First-principles data

| Crystal | Symmetry | Theory | Remark | Result | observed |
|---|---|---|---|---|---|
| half-Heusler HfNiSn | - | r2SCAN | - | a 6.077 Å | a = 6.08 Å (half-Heusler, MgAgAs type) |
| Zn2GeO4 | R-3 | HSE06 | - | a 14.299 Å; unit-cell edge length c 9.552 Å | a = 14.19, c = 9.46 Å (R-3) |
| TbN | #225 | LDA | - | a 4.850 Å | a = 4.92 Å |
| NbI5 | #2 | PBE+D3 | - | a 6.957 Å; unit-cell parameter b 7.531 Å; unit-cell edge length c 10.229 Å; lattice angle α 108.92 deg; beta 90.87 deg; unit-cell parameter γ 116.38 deg | a = 7.591, b = 10.322, c = 6.977 Å (X-ray diffraction, on the paper's own axes) |
| In | I4/mmm | revTPSS | - | a 3.171 Å; unit-cell edge length c 4.994 Å | a = 3.25, c = 4.95 Å (tetragonal) |
| eitelite Na2Mg(CO3)2 | - | rVV10 | - | a 4.961 Å; unit-cell edge length c 16.368 Å | a = 4.942, c = 16.406 Å (single crystal, single-crystal X-ray diffraction) |
| thio-LISICON Li4GeS4 | - | r2SCAN | - | a 14.072 Å; unit-cell parameter b 7.750 Å; unit-cell edge length c 6.181 Å | a = 14.034, b = 7.755, c = 6.15 Å (diffraction, on the paper's own axes) |
| FeTe2O5Br | #14 | HSE06+D3 | D3 may have made this false | a 13.281 Å; unit-cell parameter b 6.558 Å; unit-cell edge length c 14.172 Å; beta 108.45 deg | - |
| α-VIr | #65 | r²SCANh | - | a 5.726 Å; unit-cell parameter b 6.741 Å; unit-cell edge length c 2.815 Å | a = 5.791, b = 6.756, c = 2.796 Å (diffraction, on the paper's own axes) |
| chalcopyrite AgGaSe2 | #122 | MS2 | - | a 5.970 Å; unit-cell edge length c 11.064 Å | a = 5.973, c = 10.88 Å (chalcopyrite) |
| hexagonal HfB2 | - | r²SCAN+D4 | - | a 3.131 Å; unit-cell edge length c 3.463 Å | a = 3.14, c = 3.47 Å (C32) |
| Na2O2 | #189 | r2SCAN | - | a 6.156 Å; unit-cell edge length c 4.435 Å | a = 6.22, c = 4.47 Å (diffraction) |
| BaLa2In2Se7 | #55 | RPBE | - | a 12.483 Å; unit-cell parameter b 13.297 Å; unit-cell edge length c 4.278 Å | - |
| Na2Ti3O7 | P21/m | PBE | - | a 8.650 Å; unit-cell parameter b 3.813 Å; unit-cell edge length c 9.231 Å; beta 101.67 deg | - |
| ICl | #14 | r2SCAN | - | a 12.528 Å; unit-cell parameter b 4.435 Å; unit-cell edge length c 11.821 Å; beta 114.58 deg | - |
| Ba3Ho2P4S16 | #60 | PBEsol | - | a 18.894 Å; unit-cell parameter b 10.179 Å; unit-cell edge length c 12.488 Å | a = 19.088, b = 10.248, c = 12.565 Å (293 K, diffraction, on the paper's own axes) |